Rb2MnS2 (Ibam) by PBEsol => V/N 28.4 Å^3/atom [expt.: volume 29.44 Å³/atom (diffraction)]
FeNiB$_{2}$ (P2$_{1}$/m), -0.75% axial strain in the [100] direction by MACE-MPA-0 (machine-learned potential) => V/N 7.9 Å^3/atom
TlInSeTe (Ima2) by PBEsol => V/N 29.2 Å^3/atom
Sr$_{2}$ZrRuO$_{6}$ (I4/m), pressurized to 3 GPa by SevenNet-0 (machine-learned potential) => V/N 13.2 Å^3/atom
Mg2ZnO3 (I4/mmm), -0.8% uniaxial strain along [100] by SevenNet-0 (machine-learned potential) => V/N 9.8 Å^3/atom
AuCu3-type YIn3 (Pm-3m) by r²SCAN => V/N 24.6 Å^3/atom [expt.: volume 24.33 Å³/atom (diffraction)]
Cu4SnSiO8 (P2/m), -1.5% biaxial strain in the (001) plane by PBE => V/N 10.5 Å^3/atom
zinc-blende AlP (F$\bar{4}$3m), -0.8% biaxial strain parallel to (111) by GFN1-xTB (tight binding) => V/N 21.2 Å^3/atom
Sr2RuSnO6 (P4/mcc) by PBE => V/N 13.2 Å^3/atom
MgZn$_{3}$S$_{4}$ (P3m1), +1.5% biaxial strain parallel to (0001) by PET-OMat-S (machine-learned potential) => V/N 21.3 Å^3/atom
GeSi$_{3}$C$_{4}$ (R3m), pressurized to 20 GPa by PET-OMAD-S (machine-learned potential) => V/N 10.0 Å^3/atom
MgCd$_{2}$ZnSe$_{4}$ (P3m1) by SevenNet-0+D3(BJ) (machine-learned potential) => V/N 26.5 Å^3/atom
willemite-II Si3N4 (I-43d) by PET-OMAD-S+D3(BJ) (machine-learned potential) => V/N 9.5 Å^3/atom [expt.: Si3N4 (P63/m): volume 10.42 Å³/atom (diffraction)]
BeCu$_{2}$ (Fd$\bar{3}$m) by PBE => V/N 12.3 Å^3/atom
Cu (Fm-3m) by PBEsol => V/N 11.3 Å^3/atom [expt.: volume 11.81 Å³/atom (diffraction)]
Fe$_{2}$Co$_{2}$PtNi (Amm2), +1% biaxial strain parallel to (001) by EAM (force field) => V/N 11.6 Å^3/atom
Ni4Cu3In7 (P3m1) by PBE (remark: doubtful) => V/N 20.3 Å^3/atom
BaCaSn$_{2}$O$_{6}$ (I$\bar{4}$2m) by PBEsol => V/N 13.4 Å^3/atom
Ga2InN3 (P-3m1), +2% uniaxial strain along [11-20] by GFN1-xTB (tight binding) => V/N 12.1 Å^3/atom
CaIn (Pm-3m), +2% uniaxial strain along [111] by PBE => V/N 29.4 Å^3/atom
SiSn (P6$_{3}$mc) by PET-OMAD-S (machine-learned potential) => V/N 26.9 Å^3/atom
TaBGe$_{2}$ (R3m) by PET-OMat-S (machine-learned potential) => V/N 15.5 Å^3/atom
Ti$_{3}$TaSi$_{4}$ (Pmmm) by PET-MAD-S 1.6 (machine-learned potential) => V/N 14.8 Å^3/atom
sphalerite (ZnS), +1.5% axial strain in the [111] direction by PBE+D3(BJ) => V/N 19.5 Å^3/atom [expt.: unstrained ZnS (F-43m): volume 19.78 Å³/atom (diffraction)]